| Formula | Space group | Case | Theory | Remark | Result | measured |
|---|---|---|---|---|---|---|
| Ti2Al3InN6 | P1 | - | DFT-PBEsol | - | mass density 4.429 g cm⁻³; average nearest-neighbour interatomic distance 1.919 Å; cell length a 5.510 Å; cell parameter along the b axis 5.524 Å; cell length c 5.556 Å; avg. NN distance at the Ti site (4 neighbors) 1.988 Å | - |
| PdPtNi6 | P-6m2 | spins alternating (0001) planes | WC | doubtful: the run may have ended in a false, metastable or unconverged electronic or spin state | near-Fermi-level density of states (DOS, window half-width ≈ 0.2 eV) 3.004 states/eV per atom; maximum site-projected spin moment 0.000 μB | - |
| LuScSi | I4/mmm | -2% biaxial strain in the (001) plane | rMS-RPBEl | - | cell volume per atom 21.3 A^3/atom | - |
| In3AlAs2Sb2 | P-4m2 | +2.4% uniaxial strain along [100] | DFT-PBEsol | - | cell volume per atom 29.8 A^3/atom | - |
| ScPdSn | P-62m | - | WC | - | near-Fermi-level density of states (DOS, window half-width ≈ 0.2 eV) 0.349 states/eV per atom | - |
| YbNi2Ge2 | I4/mmm | - | SevenNet-0 (machine-learned potential) | - | cell volume per atom 16.2 A^3/atom | - |
| Nb3Ru5Ni4 | Pmmm | -3% biaxial strain in the (100) plane, other dimensions held | HISS | - | calculated band gap 0.00 eV | - |
| Ba2ScBiO6 | P4/mmm | P4/mmm order with 33% unlike pairs | PET-MAD-S 1.6 (machine-learned potential) | - | cell volume per atom 14.9 A^3/atom | - |
| BaAgCrTe3 | P2_1/m | spins ferromagnetic | MS1 | - | magnetization M 0.50 μB per atom | - |
| CaScPb6 | P4/mmm | - | PET-OMat-S (machine-learned potential) | - | cell volume per atom 29.3 A^3/atom | - |
| YTiPt6 | P4/mmm | +3.38% shear strain between [110] and [001] | DFT-PBEsol | - | near-Fermi-level density of states (DOS, window half-width ≈ 0.2 eV) 0.476 states/eV per atom; E_strain 6.693 meV per atom; tangential stress 4.037 GPa | - |
| Co3CuAl3 | R3m | +3% uniaxial strain along [0001] | DFT-HSE06 | - | calculated band gap 0.00 eV | - |
| CoPt6In | P4/mmm | - | DFT-PBEsol | not the ground state | near-Fermi-level density of states (DOS, window half-width ≈ 0.2 eV) 1.159 states/eV per atom; spin polarization near E_F -24.72 %; Hill shear modulus 74.93 GPa; VRH Young's modulus 203.9 GPa; elastic stiffness constant C11 320.1 GPa; elastic stiffness constant C12 214.8 GPa | - |
| FeZnPb2O6 | R3 | - | DFT-r2SCAN | - | cell volume per atom 12.5 A^3/atom | - |
| IrGa4Al | I4/mcm | -2.4% biaxial strain in the (001) plane | DFT-r2SCAN | - | perpendicular strain ε_⊥ along the (001) normal 1.844 % | - |
| Cu3Ag3Sn2Sb2 | Pm | - | DFT-PBEsol | - | cell volume per atom 18.9 A^3/atom | - |
| Hf3NbN | Pm-3m | - | TM | - | cell volume per atom 17.3 A^3/atom | - |
| SrAgAs | P-6m2 | - | DFT (LDA) | - | cell volume per atom 23.7 A^3/atom | SrAgAs (P63/mmc): volume 24.55 Å³/atom (diffraction) |
| MoRuIrO6 | P-3m1 | P-3m1 order with 33% unlike pairs | DFT-HSE06 | not the ground state | maximum site-projected spin moment 1.794 μB | - |
| ZrIr3Ge2Si2 | Pm | - | DFT-PBEsol | - | formation energy from the elements -0.45 eV per atom | - |
| Mn2SeTe | Pmmn | +3% biaxial strain in the (001) plane | LAK | not the ground state | magnetization M 2.50 μB per atom | - |
| IrCo4Ni3 | P3m1 | - | DFT-r2SCAN | - | cell volume per atom 11.3 A^3/atom | - |
| La2Sn2Ge | Cmcm | - | MACE-MPA-0 (machine-learned potential) | without LO-TO splitting | highest phonon wavenumber at q = 0 (without LO–TO splitting) 158 cm⁻¹ | - |
| BaHOI | P6_3mc | - | DFT-r2SCAN | - | orientationally averaged effective hole mass (harmonic average) 1.177 m₀; Hill shear modulus 9.02 GPa; VRH Young's modulus 24.35 GPa; elastic stiffness constant C11 46.66 GPa; elastic stiffness constant C12 23.08 GPa | - |
| TaSiP | P4/nmm | - | HSE12s | - | near-Fermi-level density of states (DOS, window half-width ≈ 0.2 eV) 0.168 states/eV per atom | - |
| RhPt2Cu4Ni | I4/mmm | -1.5% biaxial strain in the (001) plane, other dimensions held | DFT (LDA) | - | near-Fermi-level density of states (DOS, window half-width ≈ 0.2 eV) 1.312 states/eV per atom | - |
| CrV2MoO6 | R3 | -2.4% biaxial strain in the (0001) plane, other dimensions held | MS0 | doubtful | magnetization M 0.01 μB per atom | - |
| NaCl-type InP | - | - | DFT-PBEsol | - | near-Fermi-level density of states (DOS, window half-width ≈ 0.2 eV) 0.524 states/eV per atom; average v_F 7.590 10⁵ m/s; Hill shear modulus 40.55 GPa; VRH Young's modulus 105.3 GPa; elastic stiffness constant C11 178.4 GPa; elastic stiffness constant C12 41.57 GPa | InP (zincblende, F-43m): shear modulus 36.5 GPa (isotropic polycrystal average), Young's modulus 92 GPa (single crystal, 300 K, any direction within (111) plane, derived from measured elastic constants, ultrasound velocity) |
| Mn5Ir4 | I4/mmm | - | v2-sregTM | not the ground state; doubtful | magnetization M 0.87 μB per atom | - |
| TcPt3O6 | Cmmm | -1.5% biaxial strain in the (010) plane | rev-vdW-DF2 | - | cell volume per atom 11.4 A^3/atom | - |
| GdCdAsO | P4/nmm | -2.4% biaxial strain in the (001) plane, other dimensions held | PET-OMat-S (machine-learned potential) | - | E_strain 13.22 meV per atom; half-trace of the in-plane stress tensor (compression negative) -4.769 GPa | - |
| TaAl8 | I4/mmm | - | DFT-r2SCAN | - | near-Fermi-level density of states (DOS, window half-width ≈ 0.2 eV) 0.535 states/eV per atom | - |